Calculated properties

Q: What does DFT-PBEsol give for a neutral B interstitial defect in cubic Laves phase CaIr2 (24-atom cell, Ca-rich)?
A: The defect formation energy is 1.45 eV.

Task: estimate the DFT-PBEsol result for Hf incorporated on the Zr sublattice in Zr2CS MAX phase in P6_3/mmc (25% Hf).
Answer: density of states within about 0.4 eV of the Fermi level 0.220 states/eV per atom

Task: estimate the DFT-PBEsol result for CuHf2 in C2/m.
Answer: mean distance from Hf to its 4 nearest neighbours 2.767 Å

Task: estimate the BLYP result for PtNiCu2(010) surface in Cm (4.0 Å film).
Answer: net moment 0.18 μB/atom

Task: estimate the DFT-PBEsol result for CsLiBr2 in P4/nmm.
Answer: computed widest gap near the Fermi level 3.986 eV and computed gap between filled and empty levels 3.986 eV

Task: estimate the PET-OMAD-S (machine-learned potential) result for V2CSi(11-20) surface in R-3m (8.6 Å film).
Answer: surface energy 2.75 J/m2

Task: estimate the SevenNet-l3i5 (machine-learned potential) result for Mg2GeSiO6 in Cc.
Answer: energy of formation -2.46 eV/atom

Q: What does DFT-r2SCAN give for PbBiFeZrO6 in Imm2?
A: The net moment is 0.50 μB/atom.

Task: estimate the r2SCAN+rVV10 result for a two-dimensional (2D) nanosheet of BP in Fmm2 (5 layers).
Answer: computed smallest direct gap 0.803 eV
In experiments on BP (F-43m), the smallest direct gap is 4.25 eV (film, photo- and electroreflectance).

Q: What does LDA+SOC give for a two-dimensional (2D) nanosheet of NbS2 in P6_3/mmc (2 layers)?
A: The computed band gap is 0.00 eV.
When bulk NbS2 (2H, P63/mmc) is measured, the band gap is 0 eV (a metal, no gap).

Q: What does PET-OMat-S (machine-learned potential) give for MoMn in Cmmm?
A: The volume is 13.6 Å³/atom.

Task: estimate the SevenNet-0 (machine-learned potential) result for a neutral O interstitial defect in delta′-Ti2N (30-atom cell, Ti-rich).
Answer: defect formation energy -4.42 eV